SevenNet-0 (machine-learned potential) predicts that rhombohedral Nb2Ta3V (R-3m) has a volume of 18.0 Å³ per atom. PET-OMat-S (machine-learned potential) predicts that orthorhombic CsCuSe2Zn (Cmme) (remark: without LO-TO splitting) has a highest zone-center phonon of 297 cm⁻¹. DFT-PBEsol predicts that trigonal Be2CdHgTe4 (P3m1) has a computed smallest direct gap of 0.559 eV. DFT-r2SCAN gives rhombohedral Pb4S4SeSn (R-3m) (+1% biaxial strain in the (0001) plane) (remark: without LO-TO splitting) a highest zone-center phonon of 228 cm⁻¹. HISS predicts that tetragonal AgAu2Zn (P4/mmm) (at 8 GPa) has a computed band gap of 0.00 eV. MS-PBEl gives Ni3PdCd8 (Pm-3m) a volume of 19.8 Å³ per atom. DFT-PBEsol predicts that Sr2IrGe (R3m) has a density of states within about 0.2 eV of the Fermi level of 0.883 states/eV per atom, a mean Fermi velocity of 3.390 10⁵ m/s, a shear modulus (Hill average) of 10.22 GPa, a Young's modulus (Hill average) of 27.45 GPa, an elastic constant C11 of 79.79 GPa and an elastic constant C12 of 41.24 GPa. MACE-MPA-0 (machine-learned potential) gives rhombohedral HfMnO3 (R-3) (remark: without LO-TO splitting) a highest zone-center phonon of 595 cm⁻¹. DFT-PBEsol predicts that orthorhombic MoSi2V3 (Fmm2) has a density of states within about 0.2 eV of the Fermi level of 1.059 states/eV per atom, a shear modulus (Hill average) of 111.4 GPa, a Young's modulus (Hill average) of 285.1 GPa, a Drude plasma energy (mean over directions) of 3.612 eV, a resistivity times mean free path, ρλ (mean over directions) of 9.961 10⁻¹⁶ Ω m² and a Poisson's ratio (Hill average) of 0.279. MGGAC gives hexagonal OSr (P63/mmc) a computed smallest direct gap of 3.910 eV. When OSr (Fm-3m) is measured, the smallest direct gap is 5.79 eV (at X, at an unstated temperature, by optical measurements, on a single crystal). DFT (LDA) predicts that orthorhombic O4Sn3Zn (Pmm2) has a lowest optical phonon at the zone centre (negative if imaginary) of 65.82 cm⁻¹. r2SCAN+SOC gives orthorhombic AgLiPd2Zr2 (Amm2) a density of states within about 0.4 eV of the Fermi level of 0.476 states/eV per atom. DFT-r2SCAN gives hexagonal AuCu5 (P-62m) (on the lattice of AuZn5) a mean distance to the nearest neighbour of 2.695 Å and a mean distance from the Cu site to its 12 nearest neighbours of 2.733 Å. DFT-r2SCAN predicts that Heusler AlNbRu2 (+1.5% uniaxial strain along [111]) (remark: without LO-TO splitting) has a highest zone-center phonon of 309 cm⁻¹. DFT-r2SCAN gives tetragonal LuO4Ta (I41/a) a hole mass (harmonic mean over directions) of 2.031 m_e. PET-OMat-S+D3(BJ) (machine-learned potential) predicts that rhombohedral BiGeSe3 (R-3) has a formation energy of -0.32 eV per atom. DFT-PBEsol predicts that orthorhombic BiOS2Sb (Ima2) (on the lattice of YBiOS2) (remark: doubtful) has a mean electronic relative permittivity of 17.23 and a long-wavelength refractive index (mean over directions) of 4.150. HISS predicts that tetragonal NaORb5STe (P4mm) (remark: doubtful) has a hole mass (harmonic mean over directions) of 2.286 m_e. DFT (LDA) predicts that InLaPt2Al2 (P-3m1) has a density of states within about 0.2 eV of the Fermi level of 0.502 states/eV per atom. DFT-PBEsol gives trigonal As4Mg5Sr (P-3m1) (remark: doubtful) a mean electronic relative permittivity of 9.951 and a long-wavelength refractive index (mean over directions) of 3.155. DFT-HSE06 predicts that beta-Sn (I41/amd) (+1% biaxial strain in the (110) plane) has a lowest optical phonon at the zone centre (negative if imaginary) of 47.61 cm⁻¹. DFT-r2SCAN predicts that orthorhombic Al3GaMo4Zr4 (Amm2) has a volume of 18.1 Å³ per atom. rVV10 predicts that Ti5SiMo2Ru4 (I4/mmm) has a density of states within about 0.4 eV of the Fermi level of 0.665 states/eV per atom. BEEF-vdW gives hexagonal Ni2W (P6/mmm) a lowest optical phonon at the zone centre (negative if imaginary) of 85.48 cm⁻¹. rev-vdW-DF2 predicts that monoclinic At4Se3TeY4 (Cm) has a volume of 36.2 Å³ per atom. optB88-vdW gives InGa2Al3Sb6 (P3m1) a volume of 31.4 Å³ per atom. DFT-PBEsol predicts that L10 IrTa has a volume of 15.6 Å³ per atom. Experiment gives IrTa (Pmma) a volume of 15.47 Å³/atom (diffraction). LAK gives orthorhombic AsNb4P3 (Pmm2) (remark: doubtful: it includes the strain energy of another functional's geometry) a formation energy of -0.91 eV per atom. DFT-PBEsol gives tetragonal In3Ru (P42/mnm) (-1.2% biaxial strain in the (110) plane) a lowest optical phonon at the zone centre (negative if imaginary) of 49.64 cm⁻¹, a mean lattice thermal conductivity at 300 K of 4.154 W/(m K), a lattice thermal conductivity across the c axis at 300 K of 4.441 W/(m K), a lattice thermal conductivity along the c axis at 300 K of 3.580 W/(m K) and a mean lattice thermal conductivity at 300 K with a single isotope of each element of 4.171 W/(m K). Experiment gives unstrained In3Ru (P42/mnm) a thermal conductivity of 2 W/(m K) (polycrystal, 290 K, steady state). Experiment gives unstrained In3Ru (P42/mnm) a thermal conductivity of 5.5 W/(m K) (300 K, less the electrons' part, lattice part). HSE06+D3 gives orthorhombic AgHS (Aem2) (+1.5% biaxial strain in the (100) plane, other dimensions held) a mean distance to the nearest neighbour of 1.690 Å, a shortest distance from Ag to its first shell of neighbours of 2.374 Å and a longest distance from Ag to its first shell of neighbours of 2.374 Å. DFT-HSE06 predicts that tetragonal Cs4CuO2RbTe (P4/mmm) has an electron effective mass of 0.47 electron masses. DFT-PBEsol predicts that Sr2Si3GeO10 (P-1) has an electron effective mass of 0.49 electron masses.